DFT results

tetragonal In₄BPAs₄ (space group I4mm) was studied in DFT-PBE (remark: doubtful), where its density of states within about 0.2 eV of the Fermi level equals 0.412 states/eV per atom.
Within DFT (LDA), TiMoTe4 (space group P21/m) (+3% biaxial strain in the (001) plane) is found to have a density of states within about 0.4 eV of the Fermi level of 0.486 states/eV per atom, an energy relative to the unstrained cell of 18.98 meV/atom and a mean in-plane stress, positive in tension of 3.904 GPa.
Within DFT-PBEsol, hexagonal BaTaIr₆Si₄ (space group P6/mmm) is found to have a formation energy of -0.39 eV per atom.
Within DFT-r2SCAN, orthorhombic LaTiNO₂ (space group Pmma) is found to have a volume of 12.3 Å³ per atom.
monoclinic ordered Ta₀.₅Nb₀.₅C (space group P2/m) was studied in DFT-PBEsol, where its volume equals 11.0 Å³ per atom.
Within DFT-PBEsol, an ultrathin sheet of VSnSe₄ (biaxial strain ε∥ = -0.8%) is found to have a work function of 5.36 eV.
Within r2SCAN+rVV10, VCr2AlO6 (space group R3) (remark: not the ground state) is found to have a largest spin moment on one atom of 2.473 μB.
monoclinic SnSi₃CGe₃ (space group Cm) (+1.5% strain along the [010] axis, no transverse cell relaxation) was studied in DFT-PBE, where its mean distance to the nearest neighbour equals 2.228 Å, its shortest distance from Sn to its first shell of neighbours equals 2.265 Å and its longest distance from Sn to its first shell of neighbours equals 2.265 Å.
HgCl (space group I4/mmm) (-2% biaxial strain in the (100) plane) was studied in DFT (LDA) (remark: doubtful), where its hole mass (harmonic mean over directions) equals 0.878 m_e.
monoclinic SnMgSiGeN₄ (space group Cm) (+2% isotropic strain within the (001) plane) was studied in DFT-r2SCAN, where its electron effective mass equals 0.64 electron masses.
Within DFT-r2SCAN, Ga2Al4As3Sb3 (space group Cm) is found to have a calculated band gap of 0.76 eV.
Within DFT-PBEsol, double perovskite Ba₂CaWO₆ (space group Fm3̄m) (-0.8% isotropic strain within the (001) plane) is found to have an energy relative to the unstrained cell of 1.870 meV/atom and a mean in-plane stress, positive in tension of -2.327 GPa.
HfNbRu2O8 (space group C2/m) was studied in MACE-MPA-0 (machine-learned potential) (remark: without LO-TO splitting), where its highest zone-center phonon equals 651 cm⁻¹.
tetragonal ordered Na₀.₅Li₀.₅I₃O₈ (space group P4̄) (+1.6% isotropic strain within the (100) plane) was studied in RPBE (remark: doubtful: the cells may differ in a second way, such as a distortion that only some of them made, so their differences needn't come from the stated change), where its calculated band gap equals 2.93 eV.
Within rSCAN, glaserite K₁.₅Na₀.₅SO₄ ((101̄0) biaxial strain, ε∥ = +2.4%, ε⊥ = 0) is found to have an electron effective mass of 0.51 electron masses.
trigonal ordered W₀.₅Mo₀.₅TaS₄ (space group P3m1) (at 3 gigapascals) was studied in DFT (LDA), where its density of states within about 0.4 eV of the Fermi level equals 0.323 states/eV per atom.
wurtzite Si₀.₅Ge₀.₅ (ε_[11̄00] = -0.75%, uniaxial) was studied in Tersoff (force field), where its lowest optical phonon at the zone centre (negative if imaginary) equals 126.4 cm⁻¹.
trigonal GaB₂N₂P (space group P3m1) was studied in PBE0, where its calculated smallest direct gap equals 2.514 eV.
PtCrO2 (space group C2/m) (-1.5% uniaxial strain along [001]) was studied in SevenNet-l3i5 (machine-learned potential), where its volume equals 11.7 Å³ per atom.
Within r2SCAN+rVV10, Nb₄C₃Si MAX phase (remark: doubtful) is found to have a density of states within about 0.4 eV of the Fermi level of 0.380 states/eV per atom.
trigonal TiSn₃Se₈ (space group P3̄m1) (ε_[11̄00] = -2%, uniaxial) was studied in MACE-MPA-0+D3(BJ) (machine-learned potential), where its volume equals 24.5 Å³ per atom.
monoclinic ordered Mg₀.₂₅Cd₀.₅Zn₀.₂₅O (space group Pm) was studied in revTPSS (remark: doubtful: it includes the strain energy of another functional's geometry), where its formation energy equals -1.46 eV per atom.
Within PET-OMAD-S (machine-learned potential), Ge3Si3N8 (space group C2) (-1% uniaxial strain along [001]) is found to have a volume of 10.4 Å³ per atom.
Within HSE06@PBE, α-CsCl (space group Pm-3m) (at 1.5 GPa) is found to have a calculated band gap of 6.54 eV. When CsCl (Pm-3m) at ambient pressure is measured, the band gap is 8.0 eV.
Within PET-MAD-S 1.6+D3(BJ) (machine-learned potential), orthorhombic BiTaF₈ (space group Cmmm) is found to have a lowest optical phonon at the zone centre (negative if imaginary) of -174.2 cm⁻¹.
cubic LiF (space group Fm3̄m) (ε_[001] = +1%, uniaxial) was studied in DFT-PBE, where its lowest optical phonon at the zone centre (negative if imaginary) equals 249.4 cm⁻¹, its mean electronic relative permittivity equals 2.049, its long-wavelength refractive index (mean over directions) equals 1.431 and its birefringence (extraordinary less ordinary index) equals 0.002. When unstrained LiF (Fm-3m) is measured, the refractive index is 1.3943 (single crystal, at 589 nm). When unstrained LiF (rock salt, Fm-3m) is measured, the electronic permittivity is 1.92.
W3Zr2N5 (space group R-3m) was studied in MACE-MPA-0 (machine-learned potential), where its lowest optical phonon at the zone centre (negative if imaginary) equals 51.74 cm⁻¹.
CdZnW2O8 (space group P2) was studied in DFT-PBEsol (remark: doubtful), where its electron effective mass equals 1.71 electron masses.
cubic LiH (space group Fm3̄m) was studied in DFT-PBE (remark: without LO-TO splitting), where its highest zone-center phonon equals 588 cm⁻¹. Experimentally, it has a highest zone-centre phonon of 592.4 cm⁻¹.
hexagonal LiCaGa (space group P6̄m2) ((0001) biaxial strain, ε∥ = -2.4%, ε⊥ = 0) was studied in DFT-PBEsol (remark: doubtful), where its energy relative to the unstrained cell equals 7.728 meV/atom.
Within PET-OMAD-S (machine-learned potential), L12 Pd₃Au is found to have a bulk modulus of 173 GPa.
tetragonal RuO₂ (space group I4₁/amd) was studied in GFN1-xTB (tight binding), where its energy relative to the rutile structure equals 173.0 meV/atom.